| crystal | symmetry | case | theory | remark | result | expt. |
|---|---|---|---|---|---|---|
| Ba4P2O | Cmce | - | r²SCAN | - | density 4.66 g/cm^3; decomposition energy ΔEd (compound minus competing phases) -15 meV/atom; atomisation energy per atom 4.23 eV atom⁻¹ | - |
| TaNiPt2 | I4/mmm | - | r²SCAN | - | average volume per atom 14 A^3/atom | - |
| AlCr(BO3)2 | R-3, no. 148 | temperature: 300, grain: 20 | Boltzmann equation in r²SCAN+U | without scattering by spins | κl,avg (300 K, phonon BTE, r2SCAN+U) 41.50 W m-1 K-1; smallest principal value of the lattice thermal conductivity tensor at room temperature from the Boltzmann transport equation with r²SCAN+U 37.55 W m-1 K-1; lattice thermal conductivity anisotropy κ_max/κ_min at room temperature (r2SCAN+U, BTE) 1.16; r2SCAN+U direction-averaged lattice thermal conductivity κL for 20 nm grains at room temperature 12.6 W m-1 K-1 | - |
| Nb3MoB8 | P6/mmm, no. 191 | - | r²SCAN | the magnetic order is undecided | maximum on-site magnetic moment 0.32 μB; saturation magnetisation μ_0M_s 0.04 T; spin polarization ratio at the Fermi energy (absolute value) 9 %; ferromagnetic stabilization energy relative to the lowest competing magnetic order 1 meV per magnetic atom | - |
| LiSnBi3 | R-3m | - | HSE06, intrinsic part, bands filled at 300 K | - | spin Hall conductivity σSH from the HSE06 hybrid functional 558 ħ/e S/cm; collinear spin Hall conductivity from HSE06 with spins parallel to the spin current 125 ħ/e S/cm | - |
| KGa2(N3)N2 | Cmc21 | - | HSE06 | - | computed direct gap Eg^dir 3.21 eV | - |
| ScIn2S4 | Cmmm, no. 65 | - | anisotropic Eliashberg theory in r²SCAN | - | anisotropic Migdal–Eliashberg critical temperature Tc (r²SCAN, SOC-corrected where applicable) 0.1 K | - |
| dibasic lead sulfate (Pb3O2(SO4)) | P21/m, no. 11 | - | r²SCAN | - | computed direct gap Eg^dir 3.42 eV | - |
| LiCa2Mg3 | P63/mmc, no. 194 | - | r²SCAN | - | ΔEf -0.1 eV atom⁻¹ | - |
| MgFeP2O7 | P-1, no. 2 | - | r²SCAN+U | - | ΔEf -2.6 eV atom⁻¹ | - |
| ScPtBe | Cmcm, no. 63 | - | r²SCAN | - | average volume per atom 15 A^3/atom | - |
| MgCoGa2 | I4/mmm, no. 139 | - | r²SCAN | - | ΔEf 0.0 eV atom⁻¹ | - |
| K2InGaSn4 | P212121 | - | r²SCAN+rVV10 | - | ΔEf -0.3 eV atom⁻¹ | - |
| Th2Ti2O7 | Fd-3m, no. 227 | - | r²SCAN+U | - | maximum on-site magnetic moment 0.72 μB; saturation magnetisation μ_0M_s 0.00 T; ferromagnetic stabilization energy relative to the lowest competing magnetic order -13 meV per magnetic atom | - |
| YScO2Se | P3m1, no. 156 | - | r²SCAN | - | computed band-gap energy 2.0 eV | - |
| Zr5Ti3Tc | R3, no. 146 | (22-43) surface plane | r²SCAN | - | surface energy σ 1.8 J/m² | - |
| Al2TiSn3Ta2O16 | P2 | - | MPB, on r²SCAN with the gap of HSE06 | - | shortest wavelength with anomalous dispersion in a waveguide 623 nm | - |
| MnTiO3 | Pnma | - | r²SCAN+U | - | average volume per atom 10 A^3/atom | MnTiO3 (R-3): volume = 10.89 Å³/atom (diffraction) |
| AgInS2 (silver indium sulfide) | Pna21, no. 33 | temperature: 300 | r²SCAN+rVV10 | - | maximum directional lattice thermal conductivity at room temperature from the Boltzmann transport equation with r2SCAN 0.80 W m-1 K-1; isotopically pure average lattice thermal conductivity at room temperature (r2SCAN, BTE) 0.78 W m-1 K-1; relative weight of four-phonon processes in the scattering of heat-conducting phonons at room temperature (r2SCAN Boltzmann transport) 31.5 %; κ-weighted median phonon MFP (r2SCAN, BTE, 300 K) 17.4 nm; lattice thermal conductivity along the a axis at room temperature from the Boltzmann transport equation with r2SCAN 0.74 W m-1 K-1; lattice thermal cond. κ_latt ∥ b (T = 300 K, r2SCAN, Boltzmann eq.) 0.78 W m-1 K-1 | - |
| Ag2SiO3 (silver metasilicate) | P212121, no. 19 | temperature: 300 | r²SCAN | - | maximum directional lattice thermal conductivity at room temperature from the Boltzmann transport equation with r2SCAN 1.17 W m-1 K-1; isotopically pure average lattice thermal conductivity at room temperature (r2SCAN, BTE) 0.96 W m-1 K-1; relative weight of four-phonon processes in the scattering of heat-conducting phonons at room temperature (r2SCAN Boltzmann transport) 10.8 %; κ-weighted median phonon MFP (r2SCAN, BTE, 300 K) 13.1 nm; lattice thermal conductivity along the a axis at room temperature from the Boltzmann transport equation with r2SCAN 0.97 W m-1 K-1; lattice thermal cond. κ_latt ∥ b (T = 300 K, r2SCAN, Boltzmann eq.) 0.70 W m-1 K-1 | - |
| MnAlSi | P4/mmm, no. 123 | carriers: holes | HSE06 | - | hole mass mh along the lowest-mass direction with the HSE06 hybrid functional 1.01 m₀; largest principal hole effective mass (HSE06) 21.26 m₀; assured DOS mass md* for holes from HSE06 2.00 m₀; hole Fermi surface complexity factor (HSE06) 3.1; assured HSE06 complexity factor for holes 2.3; smallest HSE06-calculated vertical energy distance from the hole band to the next band near the VB edge 0.38 eV | - |
| theta-CuGa2 | P4/mmm | - | r²SCAN+rVV10 | - | bulk modulus B 100 GPa | - |
| SrCa2PbTe4 | P4/mmm, no. 123 | - | r²SCAN+rVV10 | - | average volume per atom 34 A^3/atom | - |
| Cd2ZnSe3 | Imm2, no. 44 | - | r²SCAN+rVV10 | - | density 5.56 g/cm^3; decomposition energy ΔEd (compound minus competing phases) 8 meV/atom; atomisation energy per atom 2.83 eV atom⁻¹ | - |